Simulation summary

According to DFT-PBEsol, Al4 Ba1 O8 Sr1 (P-31m) (remark: without LO-TO splitting) has an ω_max(Γ) of 924 cm⁻¹.

According to PBE0, spinel CdIn2O4 (Fd-3m) (+1% uniaxial strain along [001]) (remark: without LO-TO splitting) has an ω_max(Γ) of 610 cm⁻¹.

According to PET-OMat-S (machine-learned potential), Rh1 Sn1 (P63/mmc) (remark: without LO-TO splitting) has an ω_max(Γ) of 190 cm⁻¹.

At the DFT (LDA) level, CSe2 (Cmce) (at 3 GPa) (remark: without LO-TO splitting) shows an ω_max(Γ) of 1280 cm⁻¹.

According to SevenNet-0 (machine-learned potential), Nb2 O8 Sn1 Sr1 (C2/m) (remark: without LO-TO splitting) has an ω_max(Γ) of 880 cm⁻¹.

According to DFT-r2SCAN, K1 Lu1 O2 (R3m) (remark: without LO-TO splitting) has an ω_max(Γ) of 503 cm⁻¹.

According to PET-MAD-S 1.6 (machine-learned potential), Ge2 Ta1 V2 W1 (P4mm) (remark: without LO-TO splitting) has an ω_max(Γ) of 329 cm⁻¹.

At the DFT-PBEsol level, In1 Lu1 Se2 (R3m) (-0.5% biaxial strain parallel to (0001)) (remark: without LO-TO splitting) shows an ω_max(Γ) of 166 cm⁻¹.

At the DFT-r2SCAN level, TiMo2 (Cmcm) (remark: without LO-TO splitting) shows an ω_max(Γ) of 284 cm⁻¹.

According to DFT-PBEsol, Hf3MoN4 (I4/mmm) (remark: without LO-TO splitting) has an ω_max(Γ) of 545 cm⁻¹.

At the DFT-PBEsol level, C1 Ge2 Si5 (I-42m) (shear strain of +2.25% between the [110] and [001] directions) (remark: without LO-TO splitting) shows an ω_max(Γ) of 670 cm⁻¹.

As measured, Sb2Te (P-3m1) has a highest zone-centre phonon of 162 cm⁻¹ (film, Raman at room temperature). According to DFT (LDA), hexagonal Sb2Te (remark: without LO-TO splitting) has an ω_max(Γ) of 170 cm⁻¹.